Computed values

Formula; Space group; Case; experimental value; Method; Remark; V/N [Å³/atom]
La3Fe2O7; I4/mmm; -; -; GGA-PBEsol; doubtful; 12.1
AgBi3S5; C2/m; +3% biaxial strain in the (100) plane; unstrained AgBi3S5 (C2/m): volume = 24.56 Å³/atom (293 K, diffraction); r²SCAN; -; 25.7
Co5Ti3; P4/mmm, no. 123; -; -; r²SCAN; -; 12.8
Al3Cu2PtSc3; P-62m, no. 189; -; -; GGA-PBEsol; -; 16.7
reidite (ZrSiO4); I41/a; -; volume = 10.09 Å³/atom (diffraction); SevenNet-l3i5 (machine-learned potential); -; 10.2
Zn4S2SeTe; P3m1, no. 156; -; -; SevenNet-0+D3(BJ) (machine-learned potential); -; 22.4
Co6ZrGe4Si2; P-6m2, no. 187; +2% (0001) biaxial strain; -; GGA-PBEsol; -; 12.8
MgLi2SiTe4; I-4, no. 82; -; -; r²SCAN; -; 30.8